Calculated properties

Within r²SCAN, WTeO₆ in Cmmm, No. 65 ((100) biaxial strain, ε = +0.8%) is found to have a calculated minimum direct band gap of 1.550 eV. Within WC, lead zirconate in R3̄c, No. 167 (shear strain of +4.5% between the [11̄00] and [0001] directions) is found to have a calculated minimum direct band gap of 2.368 eV. Sr₃SiO in Imma, No. 74 ((100) biaxial strain, ε = +0.5%) was studied in HSE06, where its calculated minimum direct band gap equals 0.623 eV, its E_strained − E_unstrained equals 0.396 meV per atom and its average of the two in-plane principal stresses (tension taken as positive) equals 0.583 GPa. Measurements on unstrained Sr3SiO (Pnma) find a band gap of 0.84 eV (powder, diffuse reflectance). Cu₆Si₂O₇ in C2/m, No. 12 was studied in sX-LDA, where its calculated minimum direct band gap equals 1.884 eV. TlVF₈ in Amm2, No. 38 (+2% [001] uniaxial strain) was studied in evGW0@r2SCAN, where its calculated minimum direct band gap equals 5.657 eV. Within r²SCAN, Sr2TaNO3 in Immm (at 4 GPa) is found to have a calculated minimum direct band gap of 1.026 eV. Within HSE06, CaAg2SnS4 in I222 is found to have a calculated minimum direct band gap of 2.388 eV. Within SCAN0, Hf₃ZrS₈ in R3̄m, No. 166 is found to have a calculated minimum direct band gap of 2.699 eV. Within HSE06+D3(BJ), C₁₂H₈AgN₅Se₃ in C2, No. 5 is found to have a calculated minimum direct band gap of 1.329 eV and a direction-averaged hole mass mh (harmonic mean) of 0.717 m_0. Within DD-r2SCANH, C₆H₄BCl₃N₂Te in C2/m, No. 12 (lattice parameters set to C₆H₄BCl₃N₂Se values) is found to have a calculated minimum direct band gap of 2.891 eV. wurtzite MgTe in P63mc was studied in HSE06, where its calculated minimum direct band gap equals 3.303 eV and its direction-averaged hole mass mh (harmonic mean) equals 0.468 m_0. As measured, it has a band gap of 3.49 eV (β, wurtzite, direct). LiSeAsS in Cm, No. 8 ((100) biaxial strain, ε = +0.5%) was studied in MN12-SX, where its calculated minimum direct band gap equals 1.066 eV and its median optical transition energy equals 1.728 eV. Within HSE06, Si₃GeC₂ in Cmc2₁, No. 36 is found to have a calculated minimum direct band gap of 2.155 eV and a direction-averaged hole mass mh (harmonic mean) of 0.564 m_0. Within SCAN, Bi2O3 in P-421c (+1% biaxial strain in the (001) plane) is found to have a calculated minimum direct band gap of 1.845 eV. Measurements on unstrained Bi2O3 (β, tetragonal, P-421c) find a band gap of 2.58 eV. Ba₂Ca₂Zn₂AsPBi₂ in Cm, No. 8 (under an applied pressure of 6 GPa) was studied in TASK, where its calculated minimum direct band gap equals 1.092 eV. Within HSE06, Mg2Cd3Se4Te in Imm2 is found to have a calculated minimum direct band gap of 1.794 eV.